LDA predicts that a ScInN₂(110) slab (space group P4/mmm, tetragonal) (11.3 Å film) has an ionisation energy of 4.1 eV.
PBEsol gives a Pb₅S₃Se₂(11-20) slab (space group R-3m, rhombohedral) (4.2 Å film) a computed band-gap energy of 1.6 eV.
PBE predicts that a Ta₂AsP(010) slab (space group Imm2, orthorhombic) (8.5 Å film) has a surface energy of 2.6 J/m².
PBEsol predicts that the (001) surface of KF (space group Fm-3m) (13.5 Å film) has an electron affinity of 0.7 eV.
GFN1-xTB (tight binding) gives Al₃GaAs₄ (space group Pm-3m, cubic) a K0 of 84 GPa.
MEAM (force field) predicts that CsCl-type CoFe has a volume of 12 Å3/atom. In the lab, it shows a volume of 11.66 Å³/atom (diffraction).
PBE predicts that a CuGaAsCl(010) slab (space group Cc, monoclinic) (7.9 Å film) has an ionisation energy of 4.9 eV.
PBEsol gives Ni2CuAu5 (space group P2/m) (remark: doubtful: it includes the strain energy of another functional's geometry) a mixing enthalpy with respect to R-3m NiCu₃ and R-3m NiAu₃ of 12.67 meV atom⁻¹.
r2SCAN gives a neutral Ca antisite on the Y site (Ca_Y) in Na₃CaYSe₄ (space group P-43m, cubic) (36-atom cell, from the pure elements) a defect formation energy of 1.9 eV.
rVV10 gives a neutral Ge vacancy defect (v_Ge) (site 2 of 3) in Ge₃Bi₂Te₆ (space group Cm, monoclinic) (33-atom cell, from the pure elements) a defect formation energy of 0.9 eV.
r2SCAN gives the (110) surface of Au (space group Fm-3m) (17.2 Å film) a computed band-gap energy of 0.0 eV. When bulk Au (Fm-3m) is measured, the band gap is 0 eV (a metal, no gap).
vdW-DF2 gives V₂N (space group I4₁/amd, tetragonal) an average DOS within approximately ±0.2 eV of the Fermi level of 0.637 states/eV per atom.
LAK gives Nb₂Mo₂Se₅S (space group Pm, monoclinic) (remark: doubtful: it includes the strain energy of another functional's geometry) a mixing enthalpy with respect to P21/m NbMoSe₃ and P21/m NbMoS₃ of 20.90 meV atom⁻¹.
PBE predicts that a (0001)-oriented film of In (about 14 Å thick) has a lattice constant a of 3.353 Å, an average distance from each atom to its closest neighbor of 3.353 Å and a thickness t measured between outermost atomic centres of 11.25 Å.
PBEsol predicts that a neutral H interstitial defect (Hᵢ) in Ge₃C (space group P3m1, trigonal) (36-atom cell) has an average DOS within approximately ±0.4 eV of the Fermi level of 0.208 states/eV per atom.
PBEsol predicts that Ti substituting for V in calcite-type VBO3 (space group R-3c) (1 in 8) has a lattice constant a of 4.611 Å, a lattice parameter c of 14.43 Å, a doped-site bond distance d_avg, averaged over the 6 nearest neighbours of 2.001 Å and a relative variation of the volume per atom of 0.715 %.
GFN1-xTB (tight binding) predicts that AlGe10Si (space group P1) (middle pair) has a computed E_LUMO − E_HOMO of 0.000 eV.
PBE predicts that monoclinic BaBiO₃ (space group C2/m, monoclinic) has a ΔHf of -1.8 eV per atom.
PBEsol predicts that a CoCu(11-20) slab (space group P-6m2, hexagonal) (8.6 Å film) has an average distance from each atom to its closest neighbor of 2.367 Å, a distance between the top and bottom atomic planes of the slab of 7.375 Å and a minimum atomic pair distance r_min of 2.276 Å.
GW (G0W0@PBEsol) predicts that MgZnF₄ (space group I4₁md, tetragonal) has a computed band-gap energy of 8.7 eV.
optB86b-vdW predicts that a neutral Zr vacancy defect (v_Zr) in ZrTiN₂ (space group R-3m, rhombohedral) (32-atom cell, from the pure elements) (remark: doubtful: it includes the strain energy of another functional's geometry) has a defect formation energy of 2.9 eV.
PBEsol+D3(BJ) predicts that a LaAgF₄(11-20) slab (space group R-3m, rhombohedral) (6.2 Å film) has an ionisation energy of 5.1 eV.
PBEsol predicts that a neutral Te vacancy defect (v_Te) in WMoSe₃Te (space group P3m1, trigonal) (24-atom cell) has a computed largest gap near EF of 0.511 eV and a computed E_LUMO − E_HOMO of 0.511 eV.
r2SCAN gives Ti₄CN₃ (space group Cmmm, orthorhombic) an average DOS within approximately ±0.4 eV of the Fermi level of 0.352 states/eV per atom.